Computed values

Calculations on hexagonal CaZnSi (P63/mmc, #194) with r²SCAN yield a shear modulus of 49 GPa and a Young's modulus of 116 GPa.

With r²SCAN, we obtain for hexagonal HfZr2 (P6/mmm, #191) a formation energy of 0.0 eV per atom.

Calculations on orthorhombic HfFeCo (Imma, #74) with r²SCAN yield a formation energy of -0.3 eV per atom.

With r2SCAN+rVV10, we obtain for hexagonal Co5Ge2Bi (P63/mmc, #194) a density of 10.08 g/cm³, an energy above competing phases of 163 meV/atom, a cohesive energy of 4.35 eV/atom and a states at Fermi level of 0.77 per eV per atom.

Calculations on KTi4O3N2 (P-6m2) with the RPA on the rivals' mixture (on r2SCAN's orbitals) yield an energy above the rivals' mixture by the RPA of 33 meV per atom.

With r²SCAN, we obtain for tetragonal Mn2FePt5 (P4/mmm, #123) a largest atomic moment of 4.12 μB, a magnetisation of 0.48 T, a size of the spin polarisation at Fermi level of 1 % and a lead of parallel spins over the best other order of -79 meV per magnetic atom.

With r²SCAN, we obtain for orthorhombic rhenium(VII) oxide (Cmc21, #36) a volume of 13 Å³ per atom. Experiment gives Re2O7 (P212121) a volume of 14.38 Å³/atom (diffraction).

With r²SCAN, we obtain for Re3MnIr4 (Pmm2) a largest atomic moment of 3.05 μB, a magnetisation of 0.00 T, a size of the spin polarisation at Fermi level of 0.00 % and a lead of parallel spins over the best other order of -40 meV per magnetic atom.

With r2SCAN+rVV10, we obtain for the cubic Ru2VGa (311) surface (Fm-3m, #225) a work function of 4.3 eV.

With HSE, we obtain for monoclinic LuHfTaO6 (P21/c, #14) a static dielectric constant of 20.

With r2SCAN+rVV10, we obtain for orthorhombic germanium difluoride (P212121, #19) a magnetic moment of 0.0 μB per atom.

With r²SCAN, we obtain for tetragonal dinickel germanide (P4/nmm, #129) a volume of 12 Å³ per atom.

Calculations on the orthorhombic LiCa2AlSi2 (011) surface (Pmc21, #26) with r²SCAN yield a surface energy of 0.9 J/m².

Calculations on palmierite-type strontium orthovanadate with HSE yield a calculated least direct gap of 5.47 eV. Measurements on it find a band gap of 3.45 eV (powder, 295 K, UV-visible diffuse reflectance).

With DD-r2SCANH with spin-orbit coupling, we obtain for SrLa4Al6O16 (Pm) an excess of the least direct gap over the band gap by DD-r2SCANH of 0.00 eV.

Calculations on the monoclinic CuNi40IrTe32 (001) surface (Pm, #6) with RPBE (remark: on the CuIrTe6 side of (001), next to Ir) yield an energy of H2's fragments side by side in RPBE of -0.22 eV.